- Mn2AuZn (space group P4/mmm), -1.5% uniaxial strain along [001]: CHGNet 0.3.0 (machine-learned potential) strain energy 0.586 meV per atom, uniaxial stress (tension positive) -0.807 GPa
- TaSnS4 (space group Cmmm): PBE (remark: doubtful: it includes the strain energy of another functional's geometry) formation enthalpy -0.55 eV atom⁻¹
- Ba2BiTaO6 (space group I4/m): PBE0 calculated smallest direct gap 4.443 eV; vs experimental value: Ba2BiTaO6 (R-3): band gap 3.2 eV (film, 40 nm, optical absorption)
- hcp metallic silver (space group P63/mmc, #194): EAM (force field) lowest optical phonon frequency at Γ (imaginary shown as negative) 73.77 cm⁻¹
- AgCuVO4 (space group Pnma, #62): PBE+U formation enthalpy -1.48 eV atom⁻¹
- ordered WS1.5Se0.5 (space group P-6m2, #187), P-6m2 configuration, 20% heteroatomic pairs: GFN1-xTB (tight binding) energy relative to the ordered P3m1 structure 3.633 meV per atom
- GdV2Ge2 (space group I4/mmm, #139): LDA (VWN) DOS within ~0.2 eV of E_F 0.445 states/eV per atom, spin polarization P close to the Fermi level 1.78 %, maximum spin magnetic moment on a single atom 6.950 Bohr magnetons
- Fe2CoCu (space group Cmmm, #65): TPSS (remark: doubtful: it includes the strain energy of another functional's geometry) formation enthalpy 0.08 eV atom⁻¹
- TiSSe, 2D form: PBE (remark: doubtful) vacuum work function 5.59 eV
- Pb3ZrHf2O9 (space group Pm, #6): PBE ⟨d⟩ from the Hf site to its 5 NNs 2.077 Å
- ordered Sn0.5Ge0.5 (space group Pmma, #51), +1.5% [100]/[010] shear strain: PBE+D3(BJ) strain energy 0.428 meV per atom, shear stress τ 0.303 GPa
- CdPb2Se2Te (space group Imm2, #44): PBEsol cell parameter a 4.258 Å, lattice parameter b 6.210 Å, unit-cell parameter c 12.77 Å, density 7.992 g cm⁻³, average distance from each atom to its closest neighbor 2.911 Å
- TaPtS2Se2 (space group P-3m1, #164), -0.5% isotropic strain within the (0001) plane: LDA calculated band-gap energy 0.00 eV
- TiIr2Al (space group P4/mmm, #123): r²SCAN K_0 248 GPa
- ordered ZnS0.75Se0.25 (space group P3m1, #156): Stillinger-Weber (force field) volume per atom 20.6 Å3/atom
- ordered Sb2Se1.5Te1.5 (space group Pmn21, #31), +1% isotropic strain within the (010) plane: PBE+D3 m_e* 0.17 m_e
- Fe3Co2Cu7 (space group P-4m2, #115): MACE-MPA-0 (machine-learned potential) elastic stiffness constant C44 95.26 GPa, Hill-averaged Poisson ratio 0.318, polycrystalline longitudinal elastic wave velocity v_l 5.176 km/s, transverse acoustic velocity v_T in polycrystalline form 2.672 km/s, Debye temperature (elastic) 389.7 K
- Cu3Al2 (space group C2/m, #12), +1.5% isotropic strain within the (001) plane: PBEsol volume per atom 12.8 Å3/atom
- SnO2 (tin(IV) oxide) (space group P42/nmc, #137), at 2 gigapascals: PBE volume per atom 11.7 Å3/atom; vs experimental value: SnO2 (P42/mnm) at ambient pressure: volume 11.91 Å³/atom (diffraction)
- Y2Sc2InN5 (space group I4mm, #107), -2% isotropic strain within the (001) plane: MACE-MPA-0 (machine-learned potential) volume per atom 13.1 Å3/atom
- LaOCl, sheet: PBEsol EA 2.93 eV
- Sc2NbO5 (space group Cmc21, #36): PBEsol volume per atom 12.9 Å3/atom
- YSc2InN4 (space group P2/m, #10), [001] axis strained uniaxially by +1%: PBE reciprocal of the direction-averaged inverse hole effective mass 0.409 m_e, strain energy 1.087 meV per atom, uniaxial stress (tension positive) 2.860 GPa
- BaAl2ZrO6 (space group R32, #155): PBE cell parameter a 5.401 Å, unit-cell parameter c 13.31 Å, density 5.606 g cm⁻³, average distance from each atom to its closest neighbor 2.017 Å